Compound; Symmetry; Case; Functional; Result; experimental value
ilmenite nickel titanate; -; -; r2SCAN+U; atomic volume 10 Å3/atom; volume = 10.11 Å³/atom (diffraction)
HfSi2O6; No. 15; -; DD-RSH-CAM with spin-orbit coupling; calculated minimum direct energy gap less the fundamental gap with the dielectric-dependent range-separated hybrid DD-RSH-CAM 0.00 eV; -
Ni2V2O7; P21/c; -; r²SCAN; net magnetic moment μ 0.0 μ_B/atom; -
β-SnS; Cmcm; interstitial Mg; the study of a defect (r2SCAN+rVV10, against HSE06's band edges); "ΔHf of the defect at EF = E_VBM + Eg/2 in its most favorable growth limit 1.95 eV; interstitial E_f at EF = Eg/2 (elemental chemical potential) -0.45 eV"; -
CdSbP; C2; -; r2SCAN+rVV10; "ρ_calc 5.59 g/cm^3; E_hull (compound itself excluded from the hull) 64 meV atom⁻¹; cohesive energy 2.61 eV/atom"; -
21R hexagonal perovskite Ba7Ca2Mn5O20; -; -; r2SCAN+U; "shear modulus G 48 GPa; tensile modulus 123 GPa"; -
NbSn2(10-11) slab; No. 180; -; r²SCAN; surface energy σ 1.1 J/m^2; -
FeCo4; No. 87; neutral vacancy on the cobalt sublattice (V_Co); r²SCAN; change in net magnetic moment per vacancy -2 μB; -